Computed values

We ran PBEsol on CsPbCO₃F (#187) (remark: without LO-TO splitting) and found that its highest phonon wavenumber at q = 0 (without LO–TO splitting) is 1410 cm⁻¹. As measured, it has a highest zone-centre phonon of 1407 cm⁻¹ (vibrational spectroscopy).
We ran r2SCAN on Cd₂SiS₄ (#121) (uniaxially strained by +3% along [100]) (remark: without LO-TO splitting) and found that its highest phonon wavenumber at q = 0 (without LO–TO splitting) is 530 cm⁻¹.
We ran rVV10 on ordered TiSSe₀.₅Te₀.₅ (#156) (remark: without LO-TO splitting) and found that its highest phonon wavenumber at q = 0 (without LO–TO splitting) is 343 cm⁻¹.
When Na₂LaScSeS₃ (#6) is calculated with PBEsol (remark: without LO-TO splitting), the highest phonon wavenumber at q = 0 (without LO–TO splitting) is 274 cm⁻¹.